Computed values

PET-OMAD-S (machine-learned potential) run on orthorhombic HfPt2Si2Ta (Pmn21) finished: energy of formation = -0.97 eV/atom
DD-r2SCANH run on orthorhombic perovskite AlO3Sc, Ge_Al defect, 12.5% Ge finished: calculated widest gap near the Fermi level = 4.748 eV, calculated gap between filled and empty levels = 2.210 eV, net spin moment of the cell = 1 μB, largest spin moment on one atom = 0.313 μB
DFT (PBEsol) run on monoclinic S5Sc6Se(010) (C2/m), 16.5 Å film finished: work function = 2.97 eV
DFT (PBEsol) run on hexagonal HfN(10-10) (P63/mmc), 13.5 Å film finished: density of states within about 0.2 eV of the Fermi level = 0.339 states/eV per atom
r2SCAN+rVV10 run on monoclinic CsSe2V(001) (C2/c), 5.3 Å film finished: largest spin moment on one atom = 1.863 μB
DFT (PBEsol) run on tetragonal CuGa2LiSe4 (I-42m) finished: shear modulus (Hill average) = 23.56 GPa, Young's modulus (Hill average) = 61.87 GPa, elastic constant C11 = 75.01 GPa, elastic constant C12 = 47.15 GPa, elastic constant C13 = 44.07 GPa, elastic constant C33 = 76.42 GPa
r2SCAN meta-GGA run on rhombohedral AuCoIn2Sb2(11-20) (R-3m), 8.9 Å film finished: density of states within about 0.2 eV of the Fermi level = 0.520 states/eV per atom
SevenNet-0 (machine-learned potential) run on MgYPd4SnPb (C2/m) finished: energy of formation = -0.66 eV/atom
DFT (PBEsol) run on tetragonal PdRu4Ti5 (P4/mmm), V_Ti (q = 0) defect (site 2 of 3), 40-atom cell, from the pure elements finished: defect formation energy = 3.42 eV
r2SCAN+rVV10 run on rhombohedral Ge3Si (R3m), In_Ge defect (site 1 of 6), 1 in 24 finished: substitution energy = 0.84 eV
HSE12s run on tetragonal GeMgTa(100) (P4/nmm), 11.9 Å film (remark: doubtful: it includes the strain energy of another functional's geometry) finished: surface energy = 1.79 J/m2
DFT (PBEsol) run on K2NiF4-type Ca2GeO4 (I4/mmm) finished: volume = 11.7 Å³/atom; vs experiment: Ca2GeO4 (Pnma): volume 14.46 Å³/atom (295 K, diffraction)
DFT (PBEsol) run on hexagonal GaInN2Sc4 (P-6m2) finished: lowest optical phonon at the zone centre (negative if imaginary) = 71.58 cm⁻¹
rev-vdW-DF2 run on tetragonal Hf2Sn (I4/mmm) (remark: doubtful: it includes the strain energy of another functional's geometry) finished: energy of formation = -0.32 eV/atom
DFT-LDA run on monoclinic CdMg2S4Zn (Cm) (remark: doubtful: it includes the strain energy of another functional's geometry) finished: energy of formation = -1.14 eV/atom
PET-OMat-S (machine-learned potential) run on trigonal Ge2LaNi2Zr (P-3m1) finished: energy of formation = -0.77 eV/atom